Crystal & Space group & measured & Theory & Volume per atom [Å³ per atom] \\
\hline
CeIrSi2 & Cmcm & - & r2SCAN & 18.6 \\
Na3BN2 & P42/mnm & Na3BN2 (P21/c): volume 13.87 Å³/atom (diffraction) & r2SCAN+rVV10 & 13.6 \\
YGa2 & P6/mmm & volume 21.10 Å³/atom (diffraction) & PBEsol & 20.2 \\
HgTh2N2S2 & P42/nmc & - & HSE06 & 20.6 \\